Ru₂USi₂(100) surface (I4/mmm), slab thickness = 4.1 Å by PBEsol+SOC (remark: not the ground state) → total magnetic moment per atom 0.30 μB/atom
Mo3Cu4Al4 (Cm), neutral Al vacancy (site 1 of 4), 33-atom cell, from the pure elements by PET-OMat-S (machine-learned potential) → ΔEf 2.36 eV
Be₄RbAs₃ (P4/mmm) by DFT-PBEsol → calculated maximum gap around the Fermi energy 0.366 eV, calculated energy separation between the highest filled and lowest empty states 0.366 eV
Pt4AuZn10 (C2/m), neutral Au-on-Pt antisite (site 1 of 2), 45-atom cell, from the pure elements by DFT (r2SCAN) → ΔEf 0.72 eV
Zn₅Sr (P6/mmm), Cu dopant on a Zn site (CuZn) (6-fold site), site fraction 1/30 by HSEsol → mean density of states in a window of roughly ±0.4 eV centred on EF 0.337 states/eV per atom
AgYCa₂(110) surface (P4mm), slab thickness = 7.7 Å by hybrid DFT (HSE06) (remark: doubtful) → mean density of states in a window of roughly ±0.2 eV centred on EF 0.836 states/eV per atom
Heusler AlCo₂Nb by DFT (r2SCAN) → mean density of states in a window of roughly ±0.4 eV centred on EF 0.246 states/eV per atom, spin polarisation near the Fermi level 89.99 %, largest on-site spin moment 1.185 Bohr magnetons [observed: ordered moment = 0.67 μB (for Co)]
PdSc₃O(100) surface (I4/mcm), slab thickness = 12.1 Å by DFT-PBEsol → calculated electronic band gap 0.00 eV
Be2Zn3S3Se2 (R3m), neutral S vacancy (next to 3 Be and 1 Zn), 40-atom cell by DFT (LDA) → calculated maximum gap around the Fermi energy 1.394 eV, calculated energy separation between the highest filled and lowest empty states 1.394 eV
Mn2AuS4 (Fd-3m) by PBEsol+DMFT → largest long-lived d-shell local moment in the paramagnetic state 2.645 Bohr magnetons, highest instantaneous on-site magnetic moment of the d electrons 2.987 Bohr magnetons
HgCd₄MgS₆ (Cm), neutral antisite Hg on the Cd sublattice (HgCd) (site 1 of 4), 36-atom cell, μi = μi(pure element) by DFT (LDA) (remark: doubtful: it includes the strain energy of another functional's geometry) → ΔEf 0.81 eV
Ga₃InNi₄La₂ (P4̄m2), neutral antisite Ga on the La sublattice (GaLa), 30-atom supercell by r²SCAN+rVV10+SOC → mean density of states in a window of roughly ±0.4 eV centred on EF 0.680 states/eV per atom